Calculated properties

Crystal, Symmetry, Case, Functional, Remark, Result, experimental value
Cu2CdSnTe4, P1, -, DFT (PBEsol), doubtful: it relaxed to a cell whose proportions differ from the given one's by over 8%, E_form -0.12 eV/atom, -
Ti2Rh2Co2ZnAl, "Imma, #74", -, HSE03, -, calculated E_gap 0.00 eV, -
Ru4CuAl3, R-3m, -, RPA@r2SCAN, -, E_form -0.35 eV/atom, -
NbPtS2Se2, "Pm, #6", at 2 GPa, GFN1-xTB (tight binding), doubtful: it relaxed to a cell whose proportions differ from the given one's by over 8%, D(E) averaged from about 0.2 eV below to about 0.2 eV above EF 0.624 states/eV per atom, -
BaAg2GeSe2Te2, "Fmm2, #42", -, HSE06 hybrid DFT, -, calculated E_gap 0.95 eV, -
V2GaSn2, Cmce, -, DFT (PBE), -, max. atomic spin moment ms 0.000 μ_B, -
CsAgGeF6, "P312, #149", -, PBEsol+D3, without LO-TO splitting, highest-frequency Γ mode without LO–TO splitting 575 cm⁻¹, -
AgBC4N4, "P-43m, #215", (001) in-plane biaxial strain of +1.6%, HSE06 hybrid DFT, -, V/N 19.4 Å³ per atom, -
ZnAl2SnN4, "Pm, #6", -, PET-MAD-S 1.6 (machine-learned potential), -, Hill-averaged shear modulus GH 94.06 GPa; Young's modulus (Voigt–Reuss–Hill average) 239.6 GPa; Poisson's ratio (Hill) 0.273; vL (polycrystal) 7.670 km/s; aggregate shear-wave velocity VS 4.283 km/s; Debye temperature ΘD from the average sound velocity 621.7 K, -
ZrV2Te4, "C2/m, #12", -, DFT (PBEsol), not the ground state, magnetic moment per atom 0.56 μB per atom, -
V2Ti4C3N3, "P3m1, #156", -, r2SCAN meta-GGA, -, near-EF spin polarization 23.73 %; Hill-averaged shear modulus GH 129.1 GPa; Young's modulus (Voigt–Reuss–Hill average) 333.0 GPa; elastic constant C11 493.2 GPa; elastic constant C12 154.2 GPa; elastic constant C13 105.3 GPa, -
Ca6SnSiNF, "F-43m, #216", -, r2SCAN meta-GGA, -, V/N 22.5 Å³ per atom, -
bcc Ar, -, -, HSE06+D3, -, electron effective mass m* 0.61 m_e, "Ar (solid, Fm-3m): electron mass 0.45 m_e (from Wannier series of methyl iodide impurity, impurity absorption spectra)"
Mo3Pt5, "P4/mmm, #123", -, BEEF-vdW, -, D(E) averaged from about 0.2 eV below to about 0.2 eV above EF 0.807 states/eV per atom, -
Mn2B, I4/mcm, +1.5% biaxial strain in the (001) plane, vdW-DF2, -, D(E) averaged from about 0.2 eV below to about 0.2 eV above EF 0.981 states/eV per atom; strain energy 5.979 meV/atom; mean in-plane stress (negative in compression) 7.007 GPa, -
Cd5Sn3, "P4/mmm, #123", -, DFT (PBEsol), -, calculated E_gap 0.00 eV, -
ordered CaGe2Se1.5S1.5, "P2/m, #10", constrained to the Ca2Sn4Se3S3 lattice, HSE06 hybrid DFT, -, electron effective mass m* 0.24 m_e, -
Rb2KAs, "P63/mmc, #194", -, WC, doubtful: it includes the strain energy of another functional's geometry, E_form -0.44 eV/atom, -
In3Ga3PAs5, R3, -0.5% uniaxial strain along [0001], MACE-MPA-0 (machine-learned potential), -, V/N 26.3 Å³ per atom, -
Cd6S5Se, "R3m, #160", -, DFT (PBEsol), -, electron effective mass m* 0.10 m_e, -
SrMnSb2, "P4/nmm, #129", -, DFT-LDA, -, max. atomic spin moment ms 3.546 μ_B, "SrMnSb2 (orthorhombic Pnma): ordered moment 3.8 μB (for Mn, neutron diffraction)"
Co2Ge, "Pnma, #62", ferromagnetic, DFT-LDA, -, magnetic moment per atom 0.16 μB per atom, -
CoCu3, "Pm-3m, #221", -, PET-OMat-S (machine-learned potential), -, V/N 11.6 Å³ per atom, -
thiourea (CH4N2S), "Pnma, #62", -, HSE06+BSE, -, electron–hole binding energy of the lowest direct excitonic state 1.465 eV; first bright exciton energy EX 3.700 eV; n_BSE(589 nm) 1.987, -